HfNBr (Pmmn) was studied in DFT (LDA), where its V/N equals 20.0 A^3/atom. Measurements on it find a volume of 21.12 Å³/atom (diffraction). AuAgSb4 (gold silver antimonide) (P2/m) was studied in hybrid DFT (HSE06) (remark: without LO-TO splitting), where its ω_max(Γ) equals 140 cm^-1. BaRh2Ge2 (barium rhodium germanide) (I4/mmm) (lattice fixed to that of BaAg2Ge2) was studied in WC, where its density of states within about 0.2 eV of the Fermi energy equals 0.832 states/eV per atom. Within hybrid DFT (HSE06), intermetallic W3Mo (Pmm2) is found to have a V/N of 15.9 A^3/atom. Within PET-OMat-S+D3(BJ) (machine-learned potential), K2SrCd2S4 (potassium strontium cadmium sulfide) (C2/m) is found to have a bulk modulus B_0 of 28 GPa. Within DFT (r2SCAN), MgZnSi (magnesium zinc silicide) (F-43m) is found to have a ρ(300 K) of 20.8 micro-ohm cm. Within HSE06+D3(BJ), Sn2TiSe4Te2 (C2/m) (pressurized to 3 GPa) is found to have a V/N of 23.5 A^3/atom. Within mBEEF, MgCrTeO6 (P312) is found to have a ΔH_f of -1.92 eV/atom.